Simulation summary

| compound | space group | case | functional | remark | result | observed |
|---|---|---|---|---|---|---|
| SnNi3N | Pm-3m, No. 221 | +3% biaxial strain in the (111) plane | HSE06 | - | calculated band gap 0.00 eV | - |
| NdCsO2 | R-3m, No. 166 | at 8 GPa | PBEsol | - | relative change in volume ΔV/V0 -8.274 % | - |
| GaS | Pnnm | - | LDA (VWN) | - | calculated band gap 1.64 eV | GaS (β): band gap 2.5 eV (indirect) |
| SnHfS4 | P3m1, No. 156 | +1.5% biaxial strain in the (0001) plane, other dimensions held | HSE06+D3(BJ) | - | calculated minimum vertical band gap 2.710 eV | - |
| CuNi4AlP | P4/mmm | on the lattice of PdNi4AlP | HSE06 | - | calculated band gap 0.00 eV | - |
| Sn2CSi | R3m | - | PBEsol | without LO-TO splitting | highest phonon wavenumber at q = 0 (without LO–TO splitting) 778 cm-1 | - |
| CrPbF6 | R-3, No. 148 | - | SevenNet-0 (machine-learned potential) | doubtful: it relaxed to a cell whose proportions differ from the given one's by over 8% | Hill-averaged shear modulus GH 11.37 GPa; Young's modulus E in the Hill approximation 22.67 GPa; C11 21.16 GPa; C12 -8.77 GPa; C13 6.68 GPa; C33 27.97 GPa | - |
| ScSBr | C2/m, No. 12 | - | MACE-MPA-0+D3(BJ) (machine-learned potential) | - | V/N 28.0 Å3/atom | - |
| SnGe5Si2 | P3m1, No. 156 | - | LDA | - | D(E) averaged from about 0.2 eV below to about 0.2 eV above EF 0.083 states/eV per atom | - |
| AlCuTa | P-62m, No. 189 | - | LDA | - | D(E) averaged from about 0.2 eV below to about 0.2 eV above EF 0.550 states/eV per atom | - |
| Co3MnSe4 | P-43m, No. 215 | - | HSE06 | doubtful | V/N 24.4 Å3/atom | - |
| BaNaSF | P4/nmm, No. 129 | - | PBEsol | - | V/N 21.9 Å3/atom | - |
| magnesium orthosilicate (Mg2SiO4) | I-42d, No. 122 | at 1.5 GPa | r2SCAN+D3(BJ)-ATM | - | calculated band gap 5.71 eV | Mg2SiO4 (forsterite, Pnma) at ambient pressure: band gap 8.8 eV (298 K, approximate value) |
| Fr2NbSeI5 | I4mm | - | PET-MAD-S 1.6 (machine-learned potential) | - | V/N 42.7 Å3/atom | - |
| Cu3Au-type Ir3Ta | - | at 6 GPa | PET-MAD-S 1.6 (machine-learned potential) | - | V/N 14.6 Å3/atom | Ir3Ta (Pm-3m) at ambient pressure: volume 14.67 Å³/atom (diffraction) |
| AuYP | P-6m2, No. 187 | - | HISS | without LO-TO splitting | highest phonon wavenumber at q = 0 (without LO–TO splitting) 315 cm-1 | - |
| Pt2ZrS5Se | P3m1, No. 156 | - | LAK | - | calculated band gap 0.61 eV | - |
| Cd2Si | Fm-3m | - | LDA | - | D(E) averaged from about 0.2 eV below to about 0.2 eV above EF 0.230 states/eV per atom; mean Fermi velocity ⟨vF⟩ 9.636 10⁵ m/s; Hill-averaged shear modulus GH 17.26 GPa; Young's modulus E in the Hill approximation 47.82 GPa; C11 89.70 GPa; C12 59.25 GPa | - |
| GeSi3O8 | Cmmm, No. 65 | - | r2SCAN | without LO-TO splitting | highest phonon wavenumber at q = 0 (without LO–TO splitting) 933 cm-1 | - |
| SnSrRb2S4 | I-42m, No. 121 | on the lattice of K2SrSnS4 | GW (G₀W₀@LDA) | - | calculated band gap 3.81 eV | - |
| Pt4VMnHf2 | Cmmm, No. 65 | - | HSE06 | - | net magnetic moment μ 0.92 μB per atom | - |
| Hg5Se2Te3 | R3m | - | SevenNet-l3i5 (machine-learned potential) | - | V/N 34.5 Å3/atom | - |
| L12 Pt3Ge | - | - | vdW-DF-cx | without LO-TO splitting | highest phonon wavenumber at q = 0 (without LO–TO splitting) 181 cm-1 | - |
| Ni6PtPd2Mn3 | C2/m, No. 12 | - | HSE06 | doubtful: the cell isn't fully relaxed | V/N 13.5 Å3/atom | - |